How well do first-principles methods describe Na2SrCoV2O8 (P21/c)?

Volume. Calculations give 12.74 Å³/atom with r2SCAN+U. Experiment gives 12.87 Å³/atom (293 K, diffraction).